| compound | symmetry | expt. | functional | result |
|---|---|---|---|---|
| Mn$_{2}$CrCl$_{6}$ | C2/m | - | r2SCAN+U | enthalpy of formation -1.53 eV atom⁻¹ |
| Li$_{2}$CdSi | P2/m | - | r2SCAN | average volume per atom 16.4 A^3/atom |
| MgCoO$_{2}$ | Fd$\bar{3}$m | - | r2SCAN+U | enthalpy of formation -2.14 eV atom⁻¹ |
| AuTiS$_{2}$ | R$\bar{3}$m | - | r2SCAN | enthalpy of formation -1.06 eV atom⁻¹ |
| MgTi$_{2}$CrPd$_{2}$ | P4/mmm | - | r2SCAN | total magnetic moment per atom 0.11 μ_B/atom |
| MoO$_{2}$(SeO$_{3}$) | P2$_{1}$/c | - | r2SCAN+U | ρ 4.08 g/cm^3 |
| LiAl$_{2}$SbO$_{6}$ | R3 | - | r2SCAN | total magnetic moment per atom 0.00 μ_B/atom |
| ZrMoNi$_{2}$Ga$_{2}$ | P$\bar{6}$2m | - | PBE | enthalpy of formation -0.37 eV atom⁻¹ |
| GdScWO$_{6}$ | P321 | - | a learned potential, harmonic, on a structure that the potential relaxed and DFT didn't | lowest Γ-point optical phonon frequency from a machine-learned potential (negative if imaginary) 56 cm-1; ML-potential frequency of the top Gamma-point phonon excluding the LO shift 831 cm-1; lowest phonon frequency at cell-doubling wavevectors from a machine-learning potential (negative if imaginary) 30 cm-1; largest imaginary phonon frequency from a machine-learning potential (given as negative, 0 if none) 0 cm-1; MLIP maximum phonon frequency 841 cm-1; mean phonon frequency ⟨ω⟩ (MLIP) 365 cm-1 |
| Sr$_{2}$Bi$_{2}$Te$_{5}$ | P$\bar{3}$m1 | - | HSE06 | calculated E$_{gap}$ 1.08 eV |
| Li$_{2}$Pt$_{3}$Cu | P6$_{3}$/mmc | - | r2SCAN | elastic shear modulus 63 GPa; tensile modulus 165 GPa |
| MnFe2SnS6 | P-3m1 | - | r2SCAN | energy of the lowest non-ferromagnetic order relative to the ferromagnetic state -352 meV per magnetic atom |
| defect chalcopyrite zinc aluminum telluride | - | - | r2SCAN+rVV10 | calculated E$_{gap}$ 2.05 eV |
| Cs8Mn2S9 | P1 | - | r2SCAN | average volume per atom 34.9 A^3/atom |
| NaCaSbTe$_{3}$ | Cm | - | HSE06 | calculated E$_{gap}$ 1.36 eV |
| Bi$_{2}$O$_{2}$(SeO$_{3}$) | Cmc2$_{1}$ | Bi2O2(SeO3) (Aem2): volume 15.91 Å³/atom (293 K, diffraction) | r2SCAN | average volume per atom 15.3 A^3/atom |
| Rb$_{2}$CrCl$_{2}$F$_{4}$ | I4/mmm | - | r2SCAN+U | largest atomic magnetic moment 1.61 Bohr magnetons; net magnetization 0.00 T; energy of the lowest non-ferromagnetic order relative to the ferromagnetic state -1 meV per magnetic atom |
| double perovskite Cs$_{2}$LiLuCl$_{6}$ | - | - | HSE06 | calculated direct gap E$_{g}$^dir 6.72 eV |
| CaSc$_{2}$ThO$_{6}$ | Pmn2$_{1}$ | - | r2SCAN | ρ 5.94 g/cm^3; E$_{hull}$ (compound itself excluded from the hull) 56 meV atom⁻¹; E$_{coh}$ 7.10 eV atom⁻¹ |
| NbTe2Br2 | C2/m | - | r2SCAN+rVV10 | total magnetic moment per atom 0.00 μ_B/atom |
| Hf2Mn3Al | P63/mmc | - | r2SCAN | largest atomic magnetic moment 3.18 Bohr magnetons; net magnetization 0.00 T; magnitude of the spin polarisation of the Fermi-level density of states 0.0 %; energy of the lowest non-ferromagnetic order relative to the ferromagnetic state -61 meV per magnetic atom |
| chromium monogermanide (CrGe) | P2$_{1}$3 | - | r2SCAN | average volume per atom 14.7 A^3/atom |
| BeAl2O4 | P63mc | BeAl2O4 (Pnma): volume 8.16 Å³/atom (diffraction) | HSE06 | average volume per atom 8.1 A^3/atom |
| RbTlGeTe4 | I-4 | - | r2SCAN | total magnetic moment per atom 0.00 μ_B/atom |